DFT results

* NaEuCr2O8 in I-4: HSE06 hybrid DFT calculated band gap 2.58 eV
* Co8FeSc3 in R3m, rhombohedral: r2SCAN meta-GGA net magnetic moment 1.10 μB/atom
* PdF4 in P2/c: r2SCAN+rVV10 volume 13.1 Å³/atom; vs measured: PdF4 (Fdd2): volume 12.57 Å³/atom (diffraction)
* AsCHfTi in P-3m1, trigonal: r2SCAN meta-GGA permittivity at 633 nm (ε1) 8.1, permittivity at 633 nm (ε2) 15
* O4PSc in Cmcm, orthorhombic: r2SCAN shifted to the HSE06 gap refractive index at 589 nm (along a) 1.71, refractive index at 589 nm (along b) 1.80, refractive index at 589 nm (along c) 1.76
* C6H6KNaO7 in P-1, triclinic: r2SCAN+rVV10 hole mass (at 2° from [111]) 1.2 m_e, hole mass (at 17° from the normal to the bc plane) 26 m_e, hole mass (at 9° from [01−1]) 50 m_e
* F3O3Tc2 in R-3, rhombohedral: r2SCAN meta-GGA electrons per atom (filled shells, Tc 4d) 4.7, band centre from the Fermi level (filled shells, Tc 4d) -4.30 eV, electrons per atom (filled shells, O 2p) 4.7, band centre from the Fermi level (filled shells, O 2p) -5.13 eV, electrons per atom (filled shells, F 2p) 5.6, band centre from the Fermi level (filled shells, F 2p) -5.60 eV
* Ca3Pt2Zn4 in C2/m: r2SCAN meta-GGA volume 20.8 Å³/atom
* C20H12Ag2O4 in C2/c, monoclinic: r2SCAN+rVV10 mean Bader basin volume (Ag) 23.2 Å³, mean Bader basin volume (H) 6.4 Å³, mean Bader basin volume (C) 10.1 Å³, mean Bader basin volume (O) 15.2 Å³
* LaAg2Sn2 in I4/mmm: r2SCAN meta-GGA nearest neighbours (Ag–Sn) 2.77 Å, nearest neighbours (La–Sn) 3.52 Å
* CoPtTi in Cmcm, orthorhombic: r2SCAN meta-GGA sizes of spin moments (with spin-orbit coupling, Ti) 0.35 μB, sizes of spin moments (with spin-orbit coupling, Co) 1.38 μB
* La2Rh2Ge in C2/c: r2SCAN meta-GGA electrons per atom (filled shells, Ge 4s) 1.4, band centre from the Fermi level (filled shells, Ge 4s) -8.97 eV, electrons per atom (filled shells, Ge 4p) 2.8, band centre from the Fermi level (filled shells, Ge 4p) -2.94 eV